When Bi2Pb3Pd (No. 123) is calculated with optB86b-vdW, the theoretical energy band gap is 0.00 eV. We ran DFT-r2SCAN on yttrium scandate (YScO3) (No. 185) and found that its theoretical energy band gap is 3.68 eV. In experiments on YScO3 (amorphous), the band gap is 6.0 eV (film). We ran DFT-HSE06 on CdNa4P2 (No. 31) and found that its theoretical energy band gap is 0.66 eV. When Sn19Zn3CdSr3Ba (No. 160) is calculated with DFT-HSE06, the theoretical energy band gap is 0.12 eV. We ran DFT-HSE06 on In8AsP7 (F-43m) and found that its theoretical energy band gap is 1.27 eV. When β-hafnium molybdate (No. 15) is calculated with DFT-r2SCAN, the theoretical energy band gap is 3.32 eV. When ErWB4 (Cmmm) is calculated with DFT-HSE06 (remark: 4f levels left out), the theoretical energy band gap is 0.00 eV. When SrCr2O4 (Pnma) is calculated with DFT-HSE06, the theoretical energy band gap is 4.50 eV. When antiferroelectric lead zirconate (treated as non-magnetic) is calculated with DFT-HSE06, the theoretical energy band gap is 3.93 eV. We ran r2SCAN+rVV10 on ordered Cs0.5Rb1.5SeHI (No. 160) and found that its theoretical energy band gap is 3.58 eV. When Mg2VN2F (P63/mmc) is calculated with DFT-r2SCAN, the theoretical energy band gap is 0.61 eV. When Ge4Si5O18 (No. 5) is calculated with DD-r2SCANH with spin-orbit coupling, the theoretical energy band gap is 9.08 eV. When Cu3KO2 (No. 12) is calculated with DFT-HSE06, the theoretical energy band gap is 2.37 eV. We ran DFT-HSE06 on Zn4Ge3Se10 (No. 122) and found that its theoretical energy band gap is 2.40 eV. When MnSmB4 (No. 65) is calculated with DFT-r2SCAN (remark: 4f levels left out), the theoretical energy band gap is 0.00 eV. We ran DFT-HSE06 on IrP2 (Fdd2) and found that its theoretical energy band gap is 1.03 eV. As measured, IrP2 (arsenopyrite, P21/c) has an optical gap of 1.0 eV (powder, 295 K, approximate, diffuse reflectance). We ran DFT-HSE06 on AlNbO3 (P-6m2) and found that its theoretical energy band gap is 2.19 eV. We ran DD-r2SCANH with spin-orbit coupling on ZnHgCuAgBr6 (No. 3) and found that its theoretical energy band gap is 2.74 eV. We ran DFT-PBEsol on HfTa3V6Si2 (P3m1) and found that its theoretical energy band gap is 0.00 eV. We ran DD-r2SCANH with spin-orbit coupling on Be4ZnSe5 (No. 160) and found that its theoretical energy band gap is 3.44 eV. We ran r2SCAN+rVV10 on WMoS4 (P-3m1) and found that its theoretical energy band gap is 0.93 eV. As measured, WMoS4 (alloy, P63/mmc) has a band gap of 1.4 eV (photoluminescence at ambient conditions). When K2TlP7 (Cc) is calculated with r2SCAN+rVV10, the theoretical energy band gap is 1.75 eV. We ran DFT-HSE06 on In4ZnSe5 (No. 164) and found that its theoretical energy band gap is 1.39 eV. We ran DFT-HSE06 on SnCrCuS3 (No. 62) and found that its theoretical energy band gap is 0.98 eV. We ran r2SCANh on ordered KHgSbTe2.5Se0.5 (No. 31) and found that its theoretical energy band gap is 1.58 eV. When Ir3LaB2 (No. 191) is calculated with revTPSS, the theoretical energy band gap is 0.00 eV. In the lab, it shows a band gap of 0 eV (CaCu5 type (hP6), a metal, no gap). When Sr6ZrO8 (Fm-3m) is calculated with DD-RSH-CAM with spin-orbit coupling, the theoretical energy band gap is 6.91 eV. When TlTiO(AsO4) (Pna21) is calculated with DFT-HSE06, the theoretical energy band gap is 4.15 eV. We ran DD-RSH-CAM on BeMgSi2N4 (No. 31) and found that its theoretical energy band gap is 6.82 eV. When MoB2S4 (P63/mmc) is calculated with DFT-HSE06, the theoretical energy band gap is 1.89 eV. We ran DFT-HSE06 on Fe2Ca3O7 (No. 36) and found that its theoretical energy band gap is 0.00 eV. We ran DD-r2SCANH with spin-orbit coupling on ordered WTe0.5S1.5 (No. 6) and found that its theoretical energy band gap is 1.23 eV.